SiSTe (R$\bar{3}$m) by r²SCAN+D3(BJ) (remark: without LO-TO splitting) => highest optical phonon frequency at Γ 437 1/cm
La$_3$MoO$_6$ (R$\bar{3}$) by hybrid DFT (HSE06) (remark: not the ground state) => direction-averaged hole mass m$_h$ (harmonic mean) 3.187 m₀, maximum local spin moment 2.051 μB
BaAgZn$_2$ (Fm$\bar{3}$m) by optB88-vdW => density of states within about 0.2 eV of the Fermi energy 0.843 states/eV per atom, mean Fermi velocity ⟨v$_F$⟩ 4.394 10⁵ m/s
zinc-blende GaN, ε_[111] = -3%, uniaxial by GFN1-xTB (tight binding) => volume per atom 12.7 A^3/atom; vs expt.: unstrained GaN (P63mc): volume = 11.52 Å³/atom (diffraction)
CaCdF$_4$ (I4$_1$/amd) by AK13 => m$_e$* 0.80 m₀
In$_3$PO$_7$ (R3m) by DFT (r2SCAN) => formation energy per atom -2.00 eV per atom
BeO (P42/mnm), +1.5% biaxial strain in the (110) plane by DFT (r2SCAN) => volume per atom 7.3 A^3/atom; vs expt.: unstrained BeO (P42/mnm): volume = 6.97 Å³/atom (diffraction)
Sc2RuPd (P4/mmm) by DFT-PBEsol => ρ 7.460 g/cc, ⟨d$_{NN}$⟩ 2.760 Å, lattice parameter a 3.225 Å, c-axis lattice parameter 6.365 Å, average distance from the Pd site to its 8 nearest neighbors 2.824 Å
LiMgH3 (R3c) by hybrid DFT (HSE06) => computed lowest direct bandgap 5.451 eV
Zr2PSeS (P2/m) by rVV10 => bulk modulus K 51 GPa
ordered Hf$_{0.75}$Zr$_{0.25}$N (Cmmm) by vdW-DF3-opt1 => density of states within about 0.2 eV of the Fermi energy 0.317 states/eV per atom
Te$_4$AsP$_3$Cl$_4$ (P3m1) by rVV10 (remark: doubtful: it relaxed to a cell whose proportions differ from the given one's by over 8%) => formation energy per atom -0.31 eV per atom
InGaSe2I2 (Cm), +1.5% biaxial strain in the (010) plane, other dimensions held by DFT (LDA) => lowest zone-center optical phonon frequency (negative if imaginary) 22.87 1/cm
Nb$_5$V (C2/m) by DFT-PBEsol => volume per atom 16.8 A^3/atom
NaLiTeO4 (I-4), +1.6% uniaxial strain along [110] by evGW0@r²SCAN => computed E$_g$ 6.79 eV
Ta2W3Ti2 (R-3m), on the lattice of Ta2W3Mo2 by DFT-PBEsol => phonon-limited basal-plane resistivity at 300 K 28.16 micro-ohm cm, 300 K lattice-scattering resistivity along c 27.84 micro-ohm cm, λ 0.870, electron MFP at 300 K 2.700 nm
beta-Ga$_2$O$_3$, ε_[010] = +1%, uniaxial by DFT-PBEsol (remark: without LO-TO splitting) => highest optical phonon frequency at Γ 732 1/cm; vs expt.: unstrained Ga2O3 (β, C2/m): highest zone-centre phonon = 766.7 cm⁻¹ (298 K, Ag(10), highest Raman-active mode)
NiGa$_2$Al$_6$ (P$\bar{6}$2m) by PET-OMat-S (machine-learned potential) (remark: without LO-TO splitting) => highest optical phonon frequency at Γ 313 1/cm
ScCuS2 (P3m1) by DFT (LDA) => computed E$_g$ 0.76 eV; vs expt.: band gap = 1.8 eV (optical absorption)
Cu$_2$SnSeTe$_2$ (Cmc2$_1$) by DFT (LDA) (remark: doubtful: it includes the strain energy of another functional's geometry) => formation energy per atom -0.10 eV per atom
Ti$_4$SnGeAs$_2$Te$_4$ (I$\bar{4}$2m) by GAM (remark: doubtful: it includes the strain energy of another functional's geometry) => ΔE$_{mix}$ vs. P$\bar{4}$m2 Ti$_2$GeAsTe$_2$ and P$\bar{4}$m2 Ti$_2$SnAsTe$_2$ 28.49 meV/atom
Na$_2$CdZn$_3$AlGaSe$_8$ (P1), using the Na$_2$CdZn$_3$AlGaS$_8$ cell parameters by DFT (r2SCAN) (remark: doubtful: this method may have relaxed the cell to another structure than the given one; without LO-TO splitting) => highest optical phonon frequency at Γ 422 1/cm
MnRh$_2$Al$_3$ (P4/mmm), +2% biaxial strain parallel to (110) by PBEsol+DMFT => largest paramagnetic-state d-shell local moment at long times 2.663 μB, instantaneous d-shell moment (maximum over sites) 3.034 μB
Mg$_2$B$_2$C (C2/m) by HSEsol => density of states within about 0.4 eV of the Fermi energy 0.125 states/eV per atom, Hill shear modulus 23.13 GPa, Young's modulus (Voigt–Reuss–Hill average) 63.19 GPa, highest Gamma-point phonon wavenumber of the calculated cell 1559 1/cm, VRH Poisson's ratio 0.366, longitudinal wave velocity of the polycrystalline aggregate 7.227 km/s